At the PBEsol level, the (11-20) surface plane of trigonal ordered Cs0.5Rb0.5CdP (P-3m1, trigonal) (thickness t = 8.8 Å) shows a CBM depth below vacuum of 2.5 eV.

At the PBEsol+DMFT level, the (100) surface plane of tetragonal Na2Fe2OSe2 (I4/mmm, tetragonal) (thickness t = 8.0 Å) shows a largest screened d-shell local moment in the paramagnetic phase of 3.542 μ_B and a largest instantaneous d-shell moment m_inst of 3.600 μ_B.

According to MACE-MPA-0 (machine-learned potential), a neutral Se vacancy (site 2 of 4) in WVS2Se2 (P3m1) (36-atom cell, from the pure elements) (remark: doubtful: it includes the strain energy of another functional's geometry) has an E_form of 2.3 eV.

According to LDA, monoclinic Sb2Te3 (antimony telluride) (C2/m, monoclinic) has a V/N of 32 Å³ per atom. Experimentally, Sb2Te3 (R-3m) has a volume of 31.24 Å³/atom (diffraction).

At the SCAN+rVV10 level, the (010) surface plane of orthorhombic CdSiN2 (Pna2_1, orthorhombic) (thickness t = 16.7 Å) shows an E_vac − E_VBM of 5.8 eV.

According to HLE17, a neutral Ti-on-Hf antisite (Ti_Hf) (site 2 of 4) in a sheet of ordered Hf0.8Ti0.2S0.2Se1.8 (30-atom supercell) has a CBM depth below vacuum of 6.6 eV.

At the LDA level, monoclinic PdSe2 (palladium diselenide) (P2_1/c, monoclinic) shows a calculated maximum bandgap in the neighbourhood of the Fermi energy of 0.239 eV and a calculated energy separation between the highest filled and lowest empty states of 0.239 eV. As measured, PdSe2 (layered pentagonal, Pbca) has a band gap of 0.5 eV (optical transmission and reflection).

At the LDA level, Hg incorporated on the Ga sublattice (Hg_Ga) (next to 4 As) in tetragonal Ga3Al3P4As2 (P-4m2, tetragonal) (site fraction 1/12) (remark: doubtful: it includes the strain energy of another functional's geometry) shows an energy of substitution of 1.6 eV.